Calculated properties

Crystal, Symmetry, System, measured, Functional, Remark, Result
Cs1 K1 Na2 Te2, No. 99, -, -, PET-OMat-S (machine-learned potential), -, shear modulus (VRH average) 7.27 GPa; Hill-averaged Young's modulus 18.78 GPa; elastic modulus C11 28.21 GPa; elastic modulus C12 6.07 GPa; elastic modulus C13 11.59 GPa; elastic modulus C33 20.92 GPa
Bi2 Ge1 Te4, No. 166, -0.5% uniaxial strain along [0001], unstrained Bi2 Ge1 Te4 (R-3m): band gap = 0.2 eV, LDA, -, theoretical band gap Eg 0.56 eV
sodium lanthanum titanate (NaLaTi2O6), No. 146, -, -, HSE06, -, theoretical band gap Eg 3.84 eV
Ge6 Ta1 Ti2, No. 21, -, -, PBEsol, -, cell volume per atom 15.6 Å³/atom
Mo1 Ta4 Ti1, No. 12, +1.5% uniaxial strain along [100], -, AM05, -, mean density of states in a window of roughly ±0.2 eV centred on EF 1.341 states/eV per atom
D019 WIr3, -, -, -, vdW-DF2, -, mean density of states in a window of roughly ±0.2 eV centred on EF 0.560 states/eV per atom
InGa5BSb7, R3m, -, -, r²SCAN, -, formation energy per atom -0.05 eV per atom
PbZnSe2, Pmn21, -, -, PET-OMAD-S (machine-learned potential), -, shear modulus (VRH average) 13.28 GPa; Hill-averaged Young's modulus 34.19 GPa; νH 0.288; polycrystalline longitudinal sound velocity 2.580 km/s; transverse wave speed cT in a polycrystalline solid 1.409 km/s; elastic Debye temperature θD 156.5 K
As2 In7 Sb5, No. 160, -, -, r²SCAN, -, cell volume per atom 33.3 Å³/atom
Ba2 O6 Ta1 Ti1, No. 123, -, -, MACE-MPA-0 (machine-learned potential), -, formation energy per atom -3.15 eV per atom
ordered Ta0.25Nb0.75Mo, No. 47, -0.8% uniaxial strain along [010], -, PET-OMat-S (machine-learned potential), without LO-TO splitting, highest optical phonon frequency at Γ 249 1/cm
YRhAuAg, Pmmm, -, -, optB88-vdW, -, theoretical band gap Eg 0.00 eV